First-principles data

CaAuZn2Si in I4mm, -3.6% uniaxial strain along [100], other dimensions held by HISS → lowest ω_opt(Γ) (< 0 if imaginary) 97.55 cm-1
chalcopyrite silver indium telluride, at 0.5 GPa by DFT (PBEsol) → volume per atom 32.6 A^3/atom; vs experiment: AgInTe2 (I-42d) at ambient pressure: volume 33.02 Å³/atom (diffraction)
ordered Ge0.125Si0.875 in I-42m, +1% biaxial strain in the (001) plane by Tersoff (force field) → volume per atom 20.5 A^3/atom
TiMoRu6 in P4/mmm by DFT (PBEsol) (remark: without LO-TO splitting) → highest optical phonon frequency at Γ 226 cm-1
ScZn2GaAl in Imm2 by PET-OMat-S (machine-learned potential) (remark: without LO-TO splitting) → highest optical phonon frequency at Γ 281 cm-1
Sr2Ir2AlSi in P4mm, -1.5% biaxial strain in the (001) plane by SCAN → volume per atom 23.0 A^3/atom
sulvanite Cu3NbS4 in P-43m by PET-OMat-S+D3(BJ) (machine-learned potential) → volume per atom 19.6 A^3/atom; vs experiment: volume 20.80 Å³/atom (294 K, diffraction)
ordered Sc0.8In0.2N in Immm by DFT (PBEsol) → effective mass of electrons 0.29 mₑ
Au4Pb4BiSb3 in P-43m by DFT (PBEsol) → volume per atom 26.9 A^3/atom
CdMgSn in P4/nmm, on the lattice of CdMnSn by r2SCAN+rVV10 → density of states within about 0.4 eV of the Fermi energy 0.349 states/eV per atom, ω_max(Γ) of the simulation cell 290.7 cm-1
VIr2Rh in P4/mmm by PBEsol+DMFT → highest long-lived on-site d-electron moment in the paramagnetic (PM) phase 0.131 Bohr magnetons, largest equal-time local magnetic moment of any d shell 1.822 Bohr magnetons, quasiparticle mass enhancement factor m*/mb 1.113
MgPtPdSi in Pmmm, on the lattice of MgPtPdGe by mBEEF → density of states within about 0.2 eV of the Fermi energy 0.433 states/eV per atom, average electron speed at the Fermi level 6.591 10⁵ m/s
ordered In0.5Ga0.5S in R3m, +0.5% uniaxial strain along [0001] by r2SCAN+D3(BJ) → energy difference ΔE with respect to the unstrained lattice 0.058 meV/atom, applied uniaxial stress (σ > 0 for tension) 0.166 GPa
γ-TiAl in P4/mmm, -3% uniaxial strain along [001] by HSE06 hybrid DFT → lowest ω_opt(Γ) (< 0 if imaginary) 290.8 cm-1
ordered Mg1.75Zn0.25Ge in P-43m by HSE06 hybrid DFT → elastic-constant Debye temperature TD 427.0 K
Ac3H3I2ClBr3 in Cm by rVV10 (remark: without LO-TO splitting) → highest optical phonon frequency at Γ 1016 cm-1